Crystal; Space group; Theory; G [GPa]; Elastic modulus [GPa]; Transverse contraction ratio; Density ρ [g cm⁻³]; B [GPa]; Universal anisotropy index A^U; lab value
YMgCu2Ge2; P-3m1; r2SCAN meta-GGA; 57.9; 144; 0.24; 6.23; 89.4; 0.62; -
antiperovskite Li3OBr; Pm-3m; r2SCAN meta-GGA; 40.1; 96.1; 0.20; 3.14; 53.3; 0.34; -
tetragonal Ag3Zr2; P4/nmm; r2SCAN meta-GGA; 46.3; 123; 0.33; 8.69; 119; 1.9; -
triclinic LiMo3O16P3; P-1; r2SCAN+U; 32.7; 82.5; 0.26; 3.62; 53.2; 2.1; -
monoclinic Ga3Ir2Ca2; C2/m; r2SCAN meta-GGA; 41.7; 108; 0.29; 8.18; 81.2; 1.6; -
NdTe; Fm-3m; r2SCAN+rVV10; 24.6; 65.6; 0.33; 7.13; 65.5; 9.2; density = 7.4 g/cm³ (cubic, theoretical density)
rhombohedral Hf2PSe2; R-3m; r2SCAN+rVV10; 33.1; 81.6; 0.23; 8.28; 43.4; 3.0; -
monoclinic Bi2Zr2Hf3; C2/m; r2SCAN meta-GGA; 46.7; 122; 0.30; 11.4; 102; 1.1; -
tetragonal Zn9PdRh2; P4/mmm; r2SCAN meta-GGA; 46.6; 126; 0.35; 9.17; 143; 2.3; -
Zr3N2; Immm; r2SCAN meta-GGA; 113; 283; 0.25; 6.84; 192; 0.11; -
tetragonal Bi2OSe2; P4/nmm; r2SCAN+rVV10; 24.7; 65.8; 0.33; 8.24; 60.9; 4.0; -
Bi; C2/m; r2SCAN+rVV10; 11.1; 30.4; 0.37; 10.5; 35.3; 7.5; "Bi (R-3m): shear modulus = 12 GPa, Young's modulus = 31.4 GPa (293 K), bulk modulus = 34.23 GPa (single crystal, 4.2 K, from ultrasonic pulse-echo elastic constants); Bi (phase not stated): density = 9.8 g/cm³ (solid phase); Bi (α-As type, R-3m): Poisson's ratio = 0.33"
orthorhombic Sn2Te3; Pnma; r2SCAN+rVV10; 13.9; 34.2; 0.23; 6.15; 18.4; 1.1; -
monoclinic Ba2Zn2P2O11Te; P21/c; r2SCAN meta-GGA; 25.9; 67.0; 0.29; 4.79; 52.7; 0.42; -
trigonal Ga3Au4Sb3; P3m1; r2SCAN meta-GGA; 11.3; 32.6; 0.44; 10.2; 85.3; 1.7; -
hexagonal GaV3C2; P63/mmc; r2SCAN meta-GGA; 151; 368; 0.22; 6.31; 215; 0.06; -